Calculations on Cd4SSeTe2(010) (space group Cm) (8.8 Å slab) with DFT-PBEsol yield a mean nearest-neighbour distance of 2.593 Å, a height difference between the highest and lowest nuclei in the film of 7.529 Å and a smallest interatomic separation of 2.470 Å.
With rev-vdW-DF2, we obtain for Cr2ReMoO12 (space group Pm) an average nearest-neighbor distance around Mo (CN = 4) of 1.868 Å and an average nearest-neighbor distance around Re (CN = 4) of 1.847 Å.
With DFT-PBEsol, we obtain for Ta substituting for Hf in a sheet of Hf2ZrSe6 (16.7% Ta) (remark: doubtful) a net magnetic moment of the simulation cell (spin only) of 0.494 μB and a largest on-site spin moment of 0.094 μB.
Calculations on ZrMoP2 (space group Imm2) with PET-OMat-S (machine-learned potential) yield a bulk modulus B of 157 GPa.
Calculations on zinc-blende AlAs (space group F-43m) with DFT-r2SCAN yield a volume per atom of 23 Å^3/atom. Experimentally, AlAs (F-43m) has a volume of 22.67 Å³/atom (diffraction).
With DFT (LDA), we obtain for P substituting for Sb (site 1 of 5) in Ga4AlSb5 (space group Cm) (1 in 15) (remark: doubtful: it includes the strain energy of another functional's geometry) a ΔE_sub of -0.3 eV.
With DFT-PBE, we obtain for Mg3CdO4 (space group Pm-3m) (remark: doubtful: it includes the strain energy of another functional's geometry) a ΔE_mix vs. Fm-3m MgO and Fm-3m CdO of 120.7 meV atom⁻¹.
With DFT-HSE06, we obtain for Ge substituting for As (next to 1 Ga and 3 In) in In2Ga2PAs3 (space group R3m) (8.33% Ge) a theoretical maximum gap around the Fermi energy of 0.259 eV and a theoretical energy gap between occupied and unoccupied states of 0.000 eV.
Calculations on a free-standing 2D crystal of 4Ha-NbSe2 (1L) with DFT-PBEsol yield an average DOS within approximately ±0.2 eV of the Fermi level of 0.853 states/eV per atom.
With MACE-MPA-0 (machine-learned potential), we obtain for BaSr3Zr2Sn2O12 (space group I4mm) (remark: doubtful: the cell and its end members may not have kept one structure) a ΔE_mix vs. P4/mmm Ba2ZrSnO6 and P4/mmm Sr2ZrSnO6 of 0.226 meV atom⁻¹.
With PBE+D3(BJ), we obtain for a free-standing 2D crystal of WMoS2Se2 (space group Pm) (number of layers: 2) a mean nearest-neighbour distance of 2.447 Å, a geometric thickness (center to center of the outermost atoms) of 9.443 Å and an average layer spacing d_avg of 6.189 Å.
Calculations on Sr2HfSiO6(110) (space group Fm-3m) (10.9 Å slab) with r2SCAN+D3(BJ) yield an IP of 5.3 eV.
With DFT-PBEsol, we obtain for Cs2CdHgCl6 (space group Fm-3m) (remark: doubtful) a harmonic mean of the directional hole effective masses of 0.516 m_0.
Calculations on theta-Al2O3(001) (16.4 Å slab) with PBE+D3(BJ) (remark: doubtful: it includes the strain energy of another functional's geometry) yield a γ_surf of 1.9 J/m². In the lab, Al2O3 (phase not stated) shows a mean surface energy of 0.905 J/m² (face).
Calculations on neutral vanadium on the silicon site in VSi2 (space group P3112) (supercell size: 27 atoms, chemical potential limit: Si-rich) with DFT-PBE yield a ΔEf of 2.5 eV.
With DFT-PBEsol, we obtain for Pd2GeSi (space group Pmc21) a ΔHf of -0.6 eV per atom.